First-principles data

When BrCa2IO (C2/m, #12) is calculated with hybrid DFT (HSE06), the theoretical min. direct gap is 5.074 eV. We ran hybrid DFT (HSE06) on GaAl3BP5 (R3m) (+1% biaxial strain in the (0001) plane) and found that its theoretical min. direct gap is 1.611 eV. When Be2Se4TeZn3 (R3m, #160) is calculated with hybrid DFT (HSE06), the theoretical min. direct gap is 2.529 eV. We ran M06 on CdCu2GeS2Se2 (P1, #1) and found that its theoretical min. direct gap is 1.957 eV. When Cl3IPt (C2/m, #12) ((001) plane strained biaxially by -2.4%) is calculated with HSE06+D3(BJ), the theoretical min. direct gap is 1.452 eV. We ran r²SCAN+D3(BJ) on BiLi2SbSe4 (P2/m, #10) and found that its theoretical min. direct gap is 1.053 eV. Experiment gives unstrained Bi2Se3 (tetradymite, R-3m) a band gap of 0.27 eV (298 K). When rhombohedral bismuth triselenide (uniaxially strained by +2.4% along [11-20], zero transverse strain) is calculated with rVV10 (remark: doubtful: the gap is so narrow that the bands may be crossed or inverted), the theoretical min. direct gap is 0.090 eV. When cadmium carbodiimide (CdCN2) (R-3m, #166) is calculated with hybrid DFT (HSE06), the theoretical min. direct gap is 3.677 eV. Experiment gives Mg2SiO4 (Pnma) an optical gap of 8.4 eV (optical absorption and reflectivity). When β-dimagnesium silicate is calculated with GW (G₀W₀@PBEsol), the theoretical min. direct gap is 7.525 eV. We ran BEEF-vdW on MgCd2HgTe4 (Pm) and found that its theoretical min. direct gap is 0.423 eV. When wurtzite Si0.5Ge0.5 (P63mc, #186) (under +2.4% shear between [11-20] and [0001]) is calculated with DFT (r2SCAN), the theoretical min. direct gap is 0.753 eV. We ran HSE03 on ordered Hg0.5Cd0.5S0.5Se0.5 (Pmm2, #25) and found that its theoretical min. direct gap is 0.667 eV. We ran HSE03 on ordered CdS0.2Se0.8 (I-4m2, #119) and found that its theoretical min. direct gap is 1.405 eV. When ordered SrCaMgAs0.5P1.5 (Cm, #8) (under +1.5% shear between [001] and [010]) is calculated with hybrid DFT (HSE06), the theoretical min. direct gap is 2.045 eV, the strain energy is 0.697 meV atom⁻¹ and the tangential stress is 0.589 GPa. We ran BLYP+D3(BJ) on CdN2Si (I-42d, #122) (at a pressure of 8 GPa) and found that its theoretical min. direct gap is 2.660 eV. We ran HISS on LiNaO (F-43m, #216) and found that its theoretical min. direct gap is 5.673 eV. When Ba3Ca2SnS6 (C2) (on the lattice of Ba3Pb2SnS6) is calculated with DD-r²SCANH, the theoretical min. direct gap is 3.575 eV. We ran r²SCAN+rVV10 on ordered Ga0.8Al0.2P (I-4m2, #119) and found that its theoretical min. direct gap is 1.811 eV. We ran PBEsol+D3 on BaCaAuAs (F-43m) (on the lattice of BaCaAuSb) and found that its theoretical min. direct gap is 0.754 eV. We ran DD-RSH-CAM on Al2B3N5 (R3m, #160) ((0001) plane strained biaxially by -0.75%) and found that its theoretical min. direct gap is 6.031 eV. We ran hybrid DFT (HSE06) on Be4OSe3 (P-43m, #215) and found that its theoretical min. direct gap is 2.619 eV. We ran DFT-LDA on Ge2O6ScTa (Amm2, #38) and found that its theoretical min. direct gap is 2.970 eV. We ran HISS on CaTe (Pm-3m) (at 1.5 GPa) and found that its theoretical min. direct gap is 0.566 eV. We ran SCAN+rVV10 on MgSc2SnO6 (R3) (at 8 GPa) and found that its theoretical min. direct gap is 4.779 eV. In experiments on Ag2CdGeS4 (Pna21), the optical gap is 2.32 eV (at an unstated temperature, by diffuse reflectance spectroscopy). We ran hybrid DFT (HSE06) on Ag2CdGeS4 (I-4) and found that its theoretical min. direct gap is 1.950 eV. We ran r²SCAN0 on C2CaN2Se2 (C2/c, #15) (+2.4% [010] uniaxial strain) and found that its theoretical min. direct gap is 5.159 eV. We ran DFT-LDA on wurtzite-derived Mg2N3Sb (Cmc21, #36) (-2.4% [001] uniaxial strain) and found that its theoretical min. direct gap is 1.462 eV. We ran vdW-DF on SrAlAuS3 (Cmcm) and found that its theoretical min. direct gap is 1.578 eV. We ran TPSS on CsF7InLu (Amm2, #38) and found that its theoretical min. direct gap is 4.954 eV. We ran DD-r²SCANH on Br2ClRb3 (P-3m1, #164) and found that its theoretical min. direct gap is 7.667 eV. When ordered Mg0.5Cd0.25Zn0.25O (P3m1, #156) is calculated with hybrid DFT (HSE06), the theoretical min. direct gap is 2.449 eV. When BIn2P3 (I-4m2, #119) (uniaxially strained by +3% along [001], zero transverse strain) is calculated with DFT (r2SCAN), the theoretical min. direct gap is 0.535 eV.